DFT results

Calculations on Br4I2K2Te (I4/m) (biaxially strained by +3% in the (001) plane, cell otherwise fixed) with DFT (r2SCAN) yield a lowest q = 0 optical phonon frequency ν_opt (minus sign if imaginary) of 14.20 cm⁻¹, a mean electronic dielectric constant ε_∞ of 3.818, a static refractive index n(0) averaged over directions of 1.954 and an extraordinary minus ordinary refractive index of 0.165.

With DFT-PBEsol, we obtain for Al2SeSi (I-42d) a lowest q = 0 optical phonon frequency ν_opt (minus sign if imaginary) of 87.76 cm⁻¹, an average lattice thermal conductivity at 300 K of 15.38 W/m-K, an in-plane (⊥ c) lattice thermal conductivity at 300 K of 15.67 W/m-K, a c-axis lattice thermal conductivity at 300 K of 14.79 W/m-K and a mean κ_lat of the monoisotopic crystal at T = 300 K of 15.91 W/m-K.

Calculations on Lu2In3Ga3N8 (P3m1) (on the lattice of Sc2In3Ga3N8) with Hartree-Fock yield a lowest q = 0 optical phonon frequency ν_opt (minus sign if imaginary) of 35.73 cm⁻¹.

With MACE-MPA-0 (machine-learned potential), we obtain for GaMn6Sn4Zn (P6/mmm) a lowest q = 0 optical phonon frequency ν_opt (minus sign if imaginary) of 69.79 cm⁻¹.

With rVV10, we obtain for Br2Xe (I4/mmm) a lowest q = 0 optical phonon frequency ν_opt (minus sign if imaginary) of 57.96 cm⁻¹.

With HSE12s, we obtain for IrPdCuGa (F-43m) (at 5 GPa) a lowest q = 0 optical phonon frequency ν_opt (minus sign if imaginary) of 163.1 cm⁻¹.

Calculations on H6NaRuY (F-43m) (-0.8% equibiaxial strain in (111)) with DFT (r2SCAN) yield a lowest q = 0 optical phonon frequency ν_opt (minus sign if imaginary) of 169.2 cm⁻¹, a mean electronic dielectric constant ε_∞ of 4.918, a static refractive index n(0) averaged over directions of 2.218 and an extraordinary minus ordinary refractive index of -0.002.

Calculations on CrB-type GeY (strained +3.6% in shear between [010] and [100]) with hybrid DFT (HSE06) yield a lowest q = 0 optical phonon frequency ν_opt (minus sign if imaginary) of 109.4 cm⁻¹.

With DFT-PBEsol, we obtain for Mg2Cd3S3Se2 (R3m) (+3% biaxial strain in the (0001) plane) a lowest q = 0 optical phonon frequency ν_opt (minus sign if imaginary) of 28.60 cm⁻¹.

Calculations on HfTi2S6 (P-31m) with optPBE-vdW yield a lowest q = 0 optical phonon frequency ν_opt (minus sign if imaginary) of 58.34 cm⁻¹.

With hybrid DFT (HSE06), we obtain for AlCoNbNi (F-43m) (remark: doubtful) a lowest q = 0 optical phonon frequency ν_opt (minus sign if imaginary) of 189.9 cm⁻¹.

Calculations on KS2Sb (C2/c) (+1.5% strain applied along the [010] axis) with DFT (r2SCAN) yield a lowest q = 0 optical phonon frequency ν_opt (minus sign if imaginary) of 49.75 cm⁻¹, an average lattice thermal conductivity at 300 K of 1.329 W/m-K and a mean κ_lat of the monoisotopic crystal at T = 300 K of 1.332 W/m-K. Experimentally, unstrained KS2Sb (C2/c) has a thermal conductivity of 1.58 W/(m K) (300 K).

Calculations on CuGeSbTe (R3m) (strained +3.6% in shear between [0001] and [11-20]) with DFT (r2SCAN) yield a lowest q = 0 optical phonon frequency ν_opt (minus sign if imaginary) of 42.08 cm⁻¹.

Calculations on InOTi3 (Cmmm) with DFT-PBEsol yield a lowest q = 0 optical phonon frequency ν_opt (minus sign if imaginary) of 66.15 cm⁻¹, a total EPC strength λ of 0.337 and an electron mean free path λ (300 K) of 3.506 nm.

Calculations on CsBrF6 (R-3m) with PET-OMat-S+D3(BJ) (machine-learned potential) yield a lowest q = 0 optical phonon frequency ν_opt (minus sign if imaginary) of 22.01 cm⁻¹.

With hybrid DFT (HSE06), we obtain for AgNi2Sb (Fm-3m) a lowest q = 0 optical phonon frequency ν_opt (minus sign if imaginary) of 143.4 cm⁻¹.